Ga₂AlB₂P₅ (space group No. 8), (010) slab, 3.5 Å film / HSE06 / calculated band gap: 2.38 eV
MnNiCo₆B₄ (space group No. 38) / r2SCAN / density: 8.056 g/cm³ / mean distance to the nearest neighbour: 2.086 Å / lattice constant a: 4.189 Å / lattice constant b: 7.118 Å / lattice constant c: 7.057 Å / mean distance from Mn to its 15 nearest neighbours: 2.486 Å
YScAu₂Ga₂ (space group No. 164) / r2SCAN+SOC / volume: 19.5 Å³/atom
MoIrAl, (001) film, about 11 Å thick ({10-10} on the underlying hexagonal axes), with Ru for the outermost Al / rev-vdW-DF2 / net magnetic moment: 0.07 μB/atom
RbLiSnCl₆ (space group No. 149), (11-20) slab, 6.5 Å film / PBEsol / electron affinity: 4.50 eV
CdSnHg₂Se₄ (space group No. 31), (010) slab, 15.0 Å film / HSE12s (remark: doubtful: the k-mesh, or the interpolation on it, may be too coarse) / electron affinity: 3.43 eV
HfTaCN (space group P3m1), (11-20) surface, 7.7 Å film / r2SCAN / density of states within about 0.2 eV of the Fermi level: 0.447 states/eV per atom
CeTi2O6 (space group P-31m), (11-20) surface, 10.1 Å film / r2SCAN+rVV10 / electron affinity: 5.42 eV
W₂Ru₂CuNi₃ (space group No. 69) / r2SCAN / formation energy: 0.08 eV/atom
Sr2LuBiO6 (space group R-3), Sn substituting for Bi, 1 in 4 / r2SCAN / net spin moment of the cell: 0.999 μB / largest spin moment on one atom: 0.094 μB
InGa4BP6 (space group P1), neutral P vacancy (site 4 of 6), 24-atom cell / r2SCAN (remark: doubtful: the result may have an error that comes from the set-up or the analysis) / mean outward shift of the defect site's first shell of neighbours: 0.452 Å
Pd₁₅CuIn₄ (space group No. 123), neutral vacancy on the palladium sublattice (V_Pd) (site 6 of 6), 40-atom cell, from the pure elements / PBEsol / formation energy: 1.20 eV
Co₂CuAl₂ (space group No. 139), (110) slab, 4.0 Å film / r2SCAN (remark: doubtful) / work function: 4.52 eV
CaZnTeO₅ (space group No. 15) / r2SCAN / mean electron effective mass: 0.37 m_e
MgHgSi2P4 (space group I-4), Ag substituting for Hg, 1 in 5 / PET-MAD-S 1.6 (machine-learned potential) / substitution energy: 0.09 eV
YF3 (space group Pm-3m) / optB88-vdW / volume: 20.7 Å³/atom; vs measured: YF3 (Pnma): volume = 11.96 Å³/atom (diffraction)